{"formula": "CsNaTlBr3", "sg": "P2_1/m, No. 11", "xc": "DFT-HSE06", "calculated band gap [eV]": 4.3}
{"formula": "Rb3TcF8", "sg": "P6_3mc, No. 186", "xc": "DFT-r2SCAN", "calculated band gap [eV]": 2.3}
{"formula": "CrTi4N5", "sg": "I4/mmm, No. 139", "xc": "DFT-HSE06", "calculated band gap [eV]": 0.0}
{"formula": "Bi4CoAl7O18", "sg": "P2", "xc": "DFT-HSE06", "calculated band gap [eV]": 3.8}
{"formula": "Al2O3", "sg": "C2/c", "xc": "DFT-HSE06", "calculated band gap [eV]": 6.3, "observed": "Al2O3 (α, R-3c): band gap 8.7 eV (single crystal)"}
{"formula": "Rh2PdSn4", "sg": "C2/m", "xc": "DFT-r2SCAN", "calculated band gap [eV]": 0.0}
{"formula": "Ba4PSe2Cl", "sg": "P2/m, No. 10", "xc": "DFT-HSE06", "calculated band gap [eV]": 1.2}
{"formula": "Rb3LaTb2Se6", "sg": "C2/m", "xc": "DFT-HSE06", "remark": "4f levels left out", "calculated band gap [eV]": 2.8}
{"formula": "Ag2PbSeS", "sg": "I4cm", "xc": "DFT-HSE06", "calculated band gap [eV]": 1.0}
{"formula": "Mg3TiPd4", "sg": "P4/mmm", "xc": "DFT-r2SCAN", "calculated band gap [eV]": 0.0}
{"formula": "TlSnSbO6", "sg": "P4_2nm, No. 102", "xc": "DFT-r2SCAN", "calculated band gap [eV]": 0.7}
{"formula": "La2CrB10", "sg": "Pbam, No. 55", "xc": "DFT-r2SCAN", "calculated band gap [eV]": 0.0}
{"formula": "KGaCl4", "sg": "Pnna", "xc": "DFT-HSE06", "calculated band gap [eV]": 6.0}
{"formula": "La6CoBr10", "sg": "P-1, No. 2", "xc": "DFT-HSE06", "calculated band gap [eV]": 0.8}
{"formula": "Fr2LiF3", "sg": "C2/m", "xc": "DFT-r2SCAN", "calculated band gap [eV]": 6.0}
{"formula": "Ba2BiTaO6", "sg": "C2/m", "xc": "DFT-r2SCAN", "calculated band gap [eV]": 2.8, "observed": "Ba2BiTaO6 (R-3): band gap 3.2 eV (film, 40 nm, optical absorption)"}
{"formula": "Ra4CeMn3O12", "sg": "R-3m, No. 166", "xc": "DFT-HSE06", "calculated band gap [eV]": 3.7}
{"formula": "Co2Ni2Rh", "sg": "C2/m, No. 12", "xc": "DFT-r2SCAN", "calculated band gap [eV]": 0.0}
{"formula": "gallium orthoniobate (GaNbO4)", "sg": "I4_1md, No. 109", "xc": "DFT-HSE06", "calculated band gap [eV]": 3.5}
{"formula": "dilithium acetylide (Li2C2)", "sg": "Immm, No. 71", "xc": "DFT-HSE06", "calculated band gap [eV]": 4.7}
{"formula": "LiAg2CuBr4", "sg": "Pmn2_1, No. 31", "xc": "r2SCAN+rVV10", "calculated band gap [eV]": 1.4}
{"formula": "RbSrVS4", "sg": "P2_1/m, No. 11", "xc": "r2SCAN+rVV10", "calculated band gap [eV]": 1.7}
{"formula": "Pb2RuF8", "sg": "C2/m, No. 12", "xc": "DFT-HSE06", "calculated band gap [eV]": 2.6}
{"formula": "HfTi4Zn5", "sg": "P4/mmm, No. 123", "xc": "DFT-r2SCAN", "calculated band gap [eV]": 0.0}
{"formula": "Cu2ZnMnS4", "sg": "I-42m, No. 121", "xc": "DFT-HSE06", "calculated band gap [eV]": 0.0}
{"formula": "AgV4S8", "sg": "Pm", "xc": "DFT-HSE06", "calculated band gap [eV]": 0.0}
{"formula": "Y2O2(CN2)", "sg": "P63/mmc", "xc": "DFT-HSE06", "calculated band gap [eV]": 5.2}
{"formula": "PtPuBr6", "sg": "C2/m, No. 12", "xc": "DFT-HSE06", "calculated band gap [eV]": 1.2}
{"formula": "YRhAl3", "sg": "Pnma, No. 62", "xc": "DFT-r2SCAN", "calculated band gap [eV]": 0.0}
{"formula": "Y3Ag3ZrTe8", "sg": "R-3m, No. 166", "xc": "DFT-HSE06", "calculated band gap [eV]": 1.0}
{"formula": "Pt12In3Sb", "sg": "P4/mmm, No. 123", "xc": "DFT-HSE06", "calculated band gap [eV]": 0.0}
{"formula": "Mg3Se2S", "sg": "Immm, No. 71", "xc": "DFT-HSE06", "calculated band gap [eV]": 2.9}